DFT results

Rb2U3O8(TeO3)2 in P-1
functional: r2SCAN
remark: without LO-TO splitting
highest-frequency Γ mode without LO–TO splitting: 840 cm⁻¹

NiO<sub>4</sub>W in C2/m
functional: r2SCAN+U
remark: without LO-TO splitting
highest-frequency Γ mode without LO–TO splitting: 1013 cm⁻¹
expt.: NiO4W (P2/c): highest zone-centre phonon = 887 cm⁻¹ (powder, Raman scattering)

AgBiCuF<sub>6</sub> in C2/c
functional: r2SCAN
remark: has imaginary modes; without LO-TO splitting
highest-frequency Γ mode without LO–TO splitting: 482 cm⁻¹

Br<sub>4</sub>NbORb in C2
functional: r2SCAN+rVV10
remark: without LO-TO splitting
highest-frequency Γ mode without LO–TO splitting: 735 cm⁻¹

BaGeS<sub>4</sub>Sr in P2<sub>1</sub>/m
functional: r2SCAN+rVV10
remark: has imaginary modes; without LO-TO splitting
highest-frequency Γ mode without LO–TO splitting: 416 cm⁻¹

Al<sub>8</sub>Fe<sub>4</sub>Hf in I4/mmm
functional: r2SCAN
remark: without LO-TO splitting
highest-frequency Γ mode without LO–TO splitting: 427 cm⁻¹

BaLaMgO<sub>6</sub>Ta in F-43m
functional: r2SCAN
remark: has imaginary modes; without LO-TO splitting
highest-frequency Γ mode without LO–TO splitting: 823 cm⁻¹

FORu in P4<sub>2</sub>/m
functional: r2SCAN
remark: without LO-TO splitting
highest-frequency Γ mode without LO–TO splitting: 759 cm⁻¹

Sr2SnIrO6 in P21/c
functional: r2SCAN
remark: without LO-TO splitting
highest-frequency Γ mode without LO–TO splitting: 738 cm⁻¹

Ba<sub>3</sub>O<sub>9</sub>Ru<sub>2</sub>Yb in P6<sub>3</sub>/mmc
functional: PBEsol+U
remark: without LO-TO splitting
highest-frequency Γ mode without LO–TO splitting: 791 cm⁻¹

Ag3(AsF6)F2 in C222
functional: r2SCAN+rVV10
remark: has imaginary modes; without LO-TO splitting
highest-frequency Γ mode without LO–TO splitting: 711 cm⁻¹

Ag<sub>2</sub>GeHgSe<sub>2</sub>Te<sub>2</sub> in Fmm2
functional: r2SCAN+rVV10
remark: has imaginary modes; without LO-TO splitting
highest-frequency Γ mode without LO–TO splitting: 246 cm⁻¹

Cs<sub>3</sub>I<sub>4</sub>Re<sub>3</sub>S<sub>4</sub> in Fm-3m
functional: r2SCAN+rVV10
remark: without LO-TO splitting
highest-frequency Γ mode without LO–TO splitting: 422 cm⁻¹

CrMg<sub>6</sub>N<sub>5</sub> in P6<sub>3</sub>/mcm
functional: r2SCAN
remark: has imaginary modes; without LO-TO splitting
highest-frequency Γ mode without LO–TO splitting: 905 cm⁻¹

I<sub>3</sub>La<sub>2</sub>N in C2/m
functional: r2SCAN+rVV10
remark: without LO-TO splitting
highest-frequency Γ mode without LO–TO splitting: 482 cm⁻¹

BNi<sub>2</sub> in I4/mcm
functional: r2SCAN
remark: without LO-TO splitting
highest-frequency Γ mode without LO–TO splitting: 498 cm⁻¹